YZnPO (R-3m), biaxial ε_∥ = -1.6%, (10-10) plane by DFT (PBEsol) → a-axis lattice constant 3.865 Å, cell length c 29.51 Å, mass per unit volume 5.325 g/cm^3, ⟨d_NN⟩ 2.280 Å, shortest Y–neighbor distance in the first coordination shell 2.219 Å, maximum distance from Y to its first-shell neighbors 2.296 Å [measured: unstrained YZnPO (R-3m): a = 3.883 Å]
SnGe2Sb2Se6 (R3m) by rev-vdW-DF2 → computed band gap E_g 0.00 eV
Cd3Se2Te (Cmc21), -3.6% uniaxial strain along [100] by PET-OMAD-S+D3(BJ) (machine-learned potential) → mean atomic volume 28.7 A^3/atom
LaYSb2 (P4/mmm) by PET-MAD-S 1.6 (machine-learned potential) → bulk elastic modulus 56 GPa
NaAg2PS4 (I-42m), [001] axis strained uniaxially by -2.4% by HSE06@PBE → computed E_g^dir 3.226 eV
Hf3TaS3Se5, atomically thin sheet, isotropic in-plane strain of +0.5% by revPBE → work function φ 4.92 eV
Na2Li3F5 (I4/mmm) by DFT (r2SCAN) → m_e* 0.80 m_e
cubic CsPbBr3, [111] axis strained uniaxially by -1.6% by GLLB-SC → m_e* 0.25 m_e